r2SCAN+rVV10 predicts that Rb2BiSbTe4 in R-3m has a calculated energy gap of 0.97 eV.
HSE06 hybrid DFT gives SrSiN2 in P2_1/c a calculated energy gap of 4.08 eV. As measured, it has an optical gap of 4.2 eV (roughly, at an unstated temperature).
r2SCAN meta-GGA predicts that AuInO2 in P6_3/mmc has a calculated energy gap of 0.29 eV.
r2SCAN meta-GGA gives ζ-divanadium pentoxide a calculated energy gap of 1.77 eV. Experiment gives V2O5 (orthorhombic alpha-V2O5, Pmmn) an optical gap of 2.47 eV (powder, UV-Vis absorption).
HSE06 hybrid DFT gives LiCu2P in P-3m1 a calculated energy gap of 0.00 eV.
HSE06 hybrid DFT predicts that SrMgSn2O6 in P-31m has a calculated energy gap of 4.88 eV.
HSE06 hybrid DFT predicts that alpha-ZrNCl in Pmmn has a calculated energy gap of 2.92 eV. Measurements on ZrNCl (R-3m) find a band gap of 2.5 eV.
HSE06 hybrid DFT predicts that 2H-tungsten(IV) selenide in P6_3/mmc has a calculated energy gap of 1.50 eV. Experimentally, WSe2 (P63/mmc) has a band gap of 1.2 eV (indirect).